Task: estimate the DFT (LDA) result for B6Fe2U [Immm].
Answer: density of states within about 0.4 eV of the Fermi level 0.805 states/eV per atom, spin polarisation near the Fermi level 4.69 % and largest spin moment on one atom 0.250 μB

Q: What does DFT (PBEsol) give for a neutral H interstitial defect in BaSr3Zn2 [C2/m] (36-atom cell)?
A: The density of states within about 0.4 eV of the Fermi level is 1.193 states/eV per atom.

Task: estimate the hybrid DFT (HSE06) result for neutral Mg on the Y site in CMgScY2 [P4/mmm] (40-atom cell).
Answer: density of states within about 0.4 eV of the Fermi level 0.639 states/eV per atom

Q: What does DFT (r2SCAN) give for a neutral Nb monovacancy (site 2 of 3) in C5Nb3VW [R3m] (40-atom cell)?
A: The density of states within about 0.4 eV of the Fermi level is 0.389 states/eV per atom.

Q: What does DFT (LDA) give for Co2RuTa [I4/mmm]?
A: The density of states within about 0.4 eV of the Fermi level is 1.095 states/eV per atom.

Q: What does DFT (r2SCAN) give for Pd3Te4 [C2/m]?
A: The density of states within about 0.4 eV of the Fermi level is 0.492 states/eV per atom, the shear modulus (Hill average) is 24.88 GPa, the Young's modulus (Hill average) is 67.52 GPa, the Poisson's ratio (Hill average) is 0.357, the longitudinal speed of sound in a polycrystal is 3.663 km/s and the transverse speed of sound in a polycrystal is 1.727 km/s.

Q: What does DFT (PBEsol) give for Fe substituting for W in VWGeSi3 [Amm2] (1 in 6)?
A: The density of states within about 0.4 eV of the Fermi level is 0.348 states/eV per atom.

Q: What does r2SCAN+rVV10 give for Fe2PtNiN [P4/mmm]?
A: The density of states within about 0.4 eV of the Fermi level is 0.583 states/eV per atom, the spin polarisation near the Fermi level is -65.73 % and the largest spin moment on one atom is 2.890 μB.

Q: What does DFT (r2SCAN) give for a neutral La monovacancy in AuLa2Si2Zn [P-6m2] (24-atom cell)?
A: The density of states within about 0.4 eV of the Fermi level is 0.451 states/eV per atom.

Q: What does DFT (r2SCAN) give for a neutral Al monovacancy in titanium aluminide [I4_1/amd] (36-atom cell)?
A: The density of states within about 0.4 eV of the Fermi level is 0.700 states/eV per atom.

Q: What does MS0 give for substitutional Cd on the Ga site (12-fold site) in Cu4Ga6Y [P-6m2] (1 in 18)?
A: The density of states within about 0.4 eV of the Fermi level is 0.300 states/eV per atom.

Q: What does DFT (r2SCAN) give for GeNiTi [P-62m]?
A: The density of states within about 0.4 eV of the Fermi level is 0.638 states/eV per atom.

Task: estimate the DFT (PBEsol) result for a neutral Hf monovacancy (11-fold site) in Bi2GaHf6 [P-62m] (27-atom cell).
Answer: density of states within about 0.4 eV of the Fermi level 0.546 states/eV per atom

Task: estimate the DFT (LDA) result for a neutral Ba monovacancy (site 1 of 2) in Ba3Fe2NbO9 [P-3m1] (30-atom cell) (remark: doubtful: the average over energy may be far from the value at the Fermi level itself, and can even change the other way).
Answer: density of states within about 0.4 eV of the Fermi level 0.281 states/eV per atom and spin polarisation near the Fermi level -11.63 %

Q: What does DFT (r2SCAN) give for Ag substituting for Pd in PbPdO2 [Imma] (1 in 8)?
A: The density of states within about 0.4 eV of the Fermi level is 0.210 states/eV per atom.

Q: What does DFT (r2SCAN) give for substitutional Sr on the Ba site in Ba2LaPd4Sn3 [C222] (1 in 6)?
A: The density of states within about 0.4 eV of the Fermi level is 0.566 states/eV per atom.

Task: estimate the DFT (LDA) result for Sb substituting for Zr in ZrTiSe4 [P2/m] (1 in 4).
Answer: density of states within about 0.4 eV of the Fermi level 0.306 states/eV per atom

Task: estimate the HSEsol result for In7La4Li2MgPt2 [P1].
Answer: density of states within about 0.4 eV of the Fermi level 0.517 states/eV per atom

Task: estimate the HSEsol result for C15 TiCo2 [Fd-3m].
Answer: density of states within about 0.4 eV of the Fermi level 0.906 states/eV per atom

Q: What does DFT (r2SCAN) give for NbSi6Ta3V6 [Amm2]?
A: The density of states within about 0.4 eV of the Fermi level is 0.611 states/eV per atom.

Task: estimate the vdW-DF-C09 result for substitutional Cu on the Ni site (next to 12 Al) in Al8Ni3 [C2/m] (1 in 9).
Answer: density of states within about 0.4 eV of the Fermi level 0.462 states/eV per atom

Task: estimate the LDA (VWN) result for Rh2PtIn [P4/mmm].
Answer: density of states within about 0.4 eV of the Fermi level 0.963 states/eV per atom

Q: What does GAM give for Ag5Ca2Zn2 [P4/mmm]?
A: The density of states within about 0.4 eV of the Fermi level is 0.400 states/eV per atom.

Q: What does r2SCAN-L give for L10 CoPt [P4/mmm]?
A: The density of states within about 0.4 eV of the Fermi level is 1.004 states/eV per atom, the spin polarisation near the Fermi level is -60.34 % and the largest spin moment on one atom is 1.929 μB.
Experimentally, CoPt (P4/mmm) has an ordered moment of 1.7 μB (for Co, on a powder).

Q: What does HISS give for substitutional As on the S site (site 1 of 4) in S4Se4SnW3 [Pm] (1 in 8)?
A: The density of states within about 0.4 eV of the Fermi level is 0.247 states/eV per atom.

Q: What does BEEF-vdW give for a neutral Au monovacancy (site 1 of 3) in Au4Ba2Ge3Zn [P-4m2] (30-atom cell)?
A: The density of states within about 0.4 eV of the Fermi level is 0.455 states/eV per atom.

Q: What does hybrid DFT (HSE06) give for substitutional Co on the Fe site (site 1 of 2) in alpha-iron(II) molybdate (1 in 4)?
A: The density of states within about 0.4 eV of the Fermi level is 0.000 states/eV per atom, the net spin moment of the cell is 15 μB and the largest spin moment on one atom is 3.596 μB.

Q: What does DFT (PBEsol) give for In5Ti2Zr [I4/mmm]?
A: The density of states within about 0.4 eV of the Fermi level is 0.585 states/eV per atom.

Task: estimate the r2SCAN+rVV10 result for a neutral Sn monovacancy in NiScSn [P-62m] (27-atom cell).
Answer: density of states within about 0.4 eV of the Fermi level 0.465 states/eV per atom

Q: What does vdW-DF2 give for Ir3NiPt2 [P-1]?
A: The density of states within about 0.4 eV of the Fermi level is 1.356 states/eV per atom.

Q: What does optPBE-vdW give for a neutral Mg monovacancy in B2CoMg2Rh5 [P4/mbm] (40-atom cell)?
A: The density of states within about 0.4 eV of the Fermi level is 0.629 states/eV per atom, the spin polarisation near the Fermi level is -31.81 %, the net spin moment of the cell is 10.81 μB and the largest spin moment on one atom is 1.993 μB.

Q: What does r2SCAN+rVV10 give for Fe4Pt3Ni5 [Amm2]?
A: The density of states within about 0.4 eV of the Fermi level is 0.704 states/eV per atom, the spin polarisation near the Fermi level is -62.65 % and the largest spin moment on one atom is 3.292 μB.